Simulation summary

Calculations on CoGePtSi in Pmc21 (ε = -4.5% along [100], all other strain components zero) with revPBE yield a computed band gap of 0.00 eV.
With LDA, we obtain for a sheet of In2SeS (+1.2% biaxial strain in its plane) a computed band gap of 1.57 eV.
Calculations on Au2Br5ClCs2 in Fmm2 with PBE yield a mean electron mass of 0.26 m_e.
With vdW-DF-cx, we obtain for WReO6 in P4/mmm (at 10 GPa) a volume of 13.1 Å³/atom.
Calculations on Bi2GaLaO6 in R3 with MACE-MPA-0+D3(BJ) (machine-learned potential) yield a shear modulus (Hill average) of 34.32 GPa, a Young's modulus (Hill average) of 93.02 GPa, an elastic constant C11 of 196.0 GPa, an elastic constant C12 of 130.0 GPa, an elastic constant C13 of 76.62 GPa and an elastic constant C33 of 102.2 GPa.
Calculations on GeO8Ti3 in P312 (-4.5% uniaxial strain parallel to [0001]) with r²SCAN yield a computed band gap of 4.12 eV.
Calculations on WNbCrN3 in R32 with LDA (remark: doubtful) yield a volume of 9.4 Å³/atom.
Calculations on Sn2Ge2SSe3 in Pm (at 3 GPa) with r2SCAN+rVV10 yield a volume of 23.0 Å³/atom.
With PBE, we obtain for HfN3NbZr in Imm2 ((001) biaxial strain, ε = -0.8%) a computed band gap of 0.00 eV.
Calculations on Si5Sn in I-4m2 with SCAN yield a computed band gap of 0.49 eV.
Calculations on a two-dimensional (2D) nanosheet of BiInS3 with PBEsol yield a lowest optical phonon at the zone centre (negative if imaginary) of 38.42 cm⁻¹.
With PET-OMat-S (machine-learned potential), we obtain for Cd6S3Se2Te in Cm (ε = +1% along [100], all other strain components zero) an energy relative to the unstrained cell of 0.625 meV/atom and a uniaxial stress, positive in tension of 0.696 GPa.
Calculations on Ba2BiO6Ta in R-3 with PBEsol yield an energy of formation of -2.61 eV/atom.
Calculations on NaAgBr2 in P3m1 (on the lattice of NaAgCl2) with TPSS yield a hole mass (harmonic mean over directions) of 0.919 m_e.
With PBEsol, we obtain for Hf2MnNi in P4/mmm a volume of 15.2 Å³/atom.
With PBEsol, we obtain for CdSnP2 in R3m (-0.8% uniaxial strain along [1-100]) a mean transverse strain of 0.299 %.
Calculations on CrNbO10S2 in P4 (+3% uniaxial strain parallel to [100]) with r²SCAN (remark: doubtful: the cells may be in different spin or electronic states, so their differences needn't come from the stated change) yield a net moment of 0.21 μB/atom.
With r²SCAN, we obtain for Br2Cl2Nb in Cm a mean electron mass of 1.78 m_e.
With PBEsol, we obtain for AlO6Sr2Ta in P4/mmm (under biaxial strain of +1.5% in the (110) plane, other dimensions fixed) a computed smallest direct gap of 1.633 eV.
With PBE, we obtain for CTa in P-62m a resistivity times mean free path, ρλ (along c) of 11.69 10⁻¹⁶ Ω m².
With LDA, we obtain for Ge2SbScTe5 in P3m1 an energy of formation of -0.41 eV/atom.
With GW (G₀W₀@PBEsol), we obtain for AlN2Sc in R3m a computed smallest direct gap of 4.212 eV.
Calculations on rocksalt InN in Fm-3m ((001) biaxial strain, ε = +1.6%) with GFN1-xTB (tight binding) yield a volume of 14.7 Å³/atom. When unstrained InN (P63mc) is measured, the volume is 15.39 Å³/atom (diffraction).
Calculations on Co3Ge2S2 in R-3m (+2.4% uniaxial strain along [0001]) with PBEsol yield a mean transverse strain of -0.655 %.